DFT results

rhombohedral BaTiO₃ by r²SCAN (remark: without LO-TO splitting) → highest Γ-point phonon frequency 544 1/cm; vs experimental value: highest zone-centre phonon 522 cm⁻¹ (single crystal, Raman scattering)
Pb4MgSeS4 (C2/m) by r²SCAN+rVV10 (remark: without LO-TO splitting) → highest Γ-point phonon frequency 251 1/cm
BiAsO₂S (P2₁/c) by r²SCAN+D4 (remark: without LO-TO splitting) → highest Γ-point phonon frequency 709 1/cm
RbCuMg3Te4 (Pm) by HSEsol (remark: without LO-TO splitting) → highest Γ-point phonon frequency 300 1/cm
Li₂Ti₃Pt₂AuIn₃ (I4̄m2) by HSEsol (remark: without LO-TO splitting) → highest Γ-point phonon frequency 412 1/cm
Al₂O₃ (Cm) by r²SCAN (remark: without LO-TO splitting) → highest Γ-point phonon frequency 991 1/cm; vs experimental value: Al2O3 (corundum, R-3c): highest zone-centre phonon 751 cm⁻¹ (ceramic, Raman backscattering)
Na14Cu7Ti5Sn2O28 (P2/m) by r²SCAN+U (remark: without LO-TO splitting) → highest Γ-point phonon frequency 657 1/cm
La9Sc7O24 (P-1) by r²SCAN (remark: without LO-TO splitting) → highest Γ-point phonon frequency 664 1/cm
LuYB₂O₆ (C2/m) by r²SCAN0 (remark: without LO-TO splitting) → highest Γ-point phonon frequency 1260 1/cm
Ca2ScNbSi2O10 (P-1) by PBE0 (remark: without LO-TO splitting) → highest Γ-point phonon frequency 996 1/cm
RbTiO(NO₃)₃ (P2₁) by r²SCAN+rVV10 (remark: without LO-TO splitting) → highest Γ-point phonon frequency 1619 1/cm
CdGa₁₂P₁₂S (R3) by r²SCANh (remark: without LO-TO splitting) → highest Γ-point phonon frequency 402 1/cm
In₅Ta₅O₄(CN₂)F₂₀ (P4/nmm) by HSE (remark: without LO-TO splitting) → highest Γ-point phonon frequency 2247 1/cm
P-phase NaNbO₃ (Pbcm) by r²SCAN (remark: without LO-TO splitting) → highest Γ-point phonon frequency 915 1/cm
Sb2OSeS (C2/m) by HSE06+D3 (remark: without LO-TO splitting) → highest Γ-point phonon frequency 627 1/cm
TaOBr3 (P42/m) by r²SCAN (remark: without LO-TO splitting) → highest Γ-point phonon frequency 427 1/cm